Simulation summary

Y2FeAu in P4/mmm, -1.5% biaxial strain in the (001) plane / PBEsol+DMFT / calculated bandgap energy 0.00 eV
Pt6Zn3Al2Ga in Cmmm / PBEsol / calculated bandgap energy 0.00 eV
MgZnSiAl<sub>2</sub> in I4mm, cell parameters taken from MgZnGaAl<sub>2</sub> / HSE06 / calculated bandgap energy 0.00 eV
In in I4/mmm, +3% uniaxial strain along [001], other dimensions held / PBEsol+D3 / calculated bandgap energy 0.00 eV; vs lab value: unstrained In (I4/mmm): band gap = 0 eV (a metal, no gap)
ZrNiSi3 in Cmmm / r2SCAN+rVV10 / calculated bandgap energy 0.00 eV
Ga4AlPN6 in R3 / DD-RSH-CAM / calculated bandgap energy 2.67 eV
AsS<sub>2</sub> in P-3m1 / HSE06 / calculated bandgap energy 0.00 eV
Ga<sub>4</sub>Au<sub>3</sub>NiCa<sub>2</sub> in P-4m2, (100) in-plane biaxial strain of +3.6%, no out-of-plane cell relaxation / HSE06 / calculated bandgap energy 0.00 eV